Calculated properties

Mg₃RhPd₂Ga₃ in P6̄2m, #189, neutral rhodium-on-magnesium antisite, cell size N_atoms = 27 by r2SCAN (remark: doubtful: the cells may differ in a second way, such as a distortion that only some of them made, so their differences needn't come from the stated change) -> mean density of states in a window of roughly ±0.4 eV centred on EF 0.326 states/eV per atom
Ga3Al2P2As3 in C2, Cd substituting for Ga (next to 3 As and 1 P), 1 in 9 by r2SCAN -> a-axis lattice constant 12.55 angstrom, lattice constant b 5.591 angstrom, c lattice constant 8.883 angstrom, average distance from the dopant site to its 4 nearest neighbors 2.575 angstrom, volume change per atom 1.349 %
HgCoC₄N₄Se₄ in P1, #1, oxygen substituting for nitrogen, 1/8 substitution by r2SCAN -> a-axis lattice constant 4.840 angstrom, lattice constant b 8.361 angstrom, c lattice constant 8.334 angstrom, mean nearest-neighbor distance dNN of the dopant site 1.159 angstrom, volume change per atom -0.203 %
Ca5Ag2Cd in Fmmm, In substituting for Ag, 1 in 8 by optB88-vdW -> mean density of states in a window of roughly ±0.4 eV centred on EF 0.762 states/eV per atom
CrPS3Te in C2/m by rVV10 -> magnetization M 0.50 μB/atom
LiAg₃Ru₂O₆ in C2/m, #12, (010) facet, 13.3-Å-thick slab by r2SCAN -> surface energy 1.52 J/m²
VPd₂Zn in P4/mmm, #123, (110) facet, 7.7-Å-thick slab by SevenNet-l3i5 (machine-learned potential) -> surface energy 1.33 J/m²
RhNi₄Cu₄ in I4/mmm, #139, (110) facet, 10.7-Å-thick slab by WC -> magnetization M 0.21 μB/atom
W₂SSe₂Te in P3m1, #156, neutral missing selenium atom (site 1 of 2), cell size N_atoms = 24 by DD-r2SCANH -> computed width of the largest electronic gap close to EF 0.851 eV, computed energy gap between occupied and unoccupied states 0.851 eV
Ca2RhGeSn in C2/m, neutral Ca vacancy (6-fold site), 30-atom cell by r2SCAN -> mean outward displacement of first-shell atoms from the defect site -0.074 angstrom, maximum host-atom displacement Δr_max 0.291 angstrom
hcp Ti, gold on a lattice site, 1/36 substitution by HSE06 -> mean density of states in a window of roughly ±0.4 eV centred on EF 0.704 states/eV per atom
Zr3Pd5 in P4/mmm, (110) surface, 9.7 Å film by r2SCAN -> mean density of states in a window of roughly ±0.2 eV centred on EF 0.622 states/eV per atom
In₂Al₂AsSb₃ in P1, #1, (010) facet, 8.8-Å-thick slab by HSE06 -> computed direct gap Eg,dir 1.744 eV
Fe₂Pt₂Ni₅, thin (100)-oriented layer, ≈12-Å-thick layer with the outermost Ni substituted by Co, indices in the ordered crystal's lattice basis by r2SCAN -> mean density of states in a window of roughly ±0.2 eV centred on EF 0.778 states/eV per atom, spin polarization near the Fermi level -63.99 %, maximum site-projected spin moment 3.050 μB
Sb₄O₅Br₂ in P2₁/c, #14, neutral missing bromine atom, cell size N_atoms = 44 by r2SCAN+D3(BJ) -> computed width of the largest electronic gap close to EF 1.118 eV, computed energy gap between occupied and unoccupied states 1.091 eV; vs experimental value: undoped Sb4O5Br2 (P21/c): band gap 3.4 eV (powder, UV-vis absorption edge)
IrRh₂CoAl₄ in R3̄m, #166, (112̄0) facet, 6.2-Å-thick slab by r2SCAN+rVV10 -> work function Φ 5.01 eV
Cs2AgAuCl2Br4 in I4/mmm, (100) surface, 11.3 Å film by HSEsol -> computed direct gap Eg,dir 1.907 eV
MgAs₂, thin (001)-oriented layer, approximately 8 Å thick by LDA -> computed direct gap Eg,dir 1.075 eV
Ga₅AlN₄P₂ in P3, #143, germanium substituting for nitrogen (next to 1 Al and 3 Ga), 1/12 substitution by r2SCAN+D3(BJ) -> net spin magnetic moment per cell 1 μB, maximum site-projected spin moment 0.191 μB
FrTl2In in P21/m, neutral Tl interstitial, 32-atom cell by PBEsol -> maximum host-atom displacement Δr_max 1.093 angstrom
SnPt₃Te₈ in P3̄m1, #164 by PBEsol -> enthalpy of formation -0.35 eV/atom
Al₃Ga₅P₂Sb₆ in Pm, #6 by HSE06 (remark: doubtful: it includes the strain energy of another functional's geometry) -> enthalpy of formation -0.28 eV/atom
Co6Cu in C2/m, (001) surface, 22.0 Å film by PBEsol -> surface energy 3.02 J/m²
chalcopyrite AgGaSe₂, iron substituting for gallium, 10% Fe doping by HSE06 -> computed width of the largest electronic gap close to EF 1.438 eV, computed energy gap between occupied and unoccupied states 1.438 eV, net spin magnetic moment per cell 5 μB, maximum site-projected spin moment 3.883 μB; vs experimental value: undoped AgGaSe2 (I-42d): band gap 1.83 eV (polycrystal, 10 K, photoluminescence)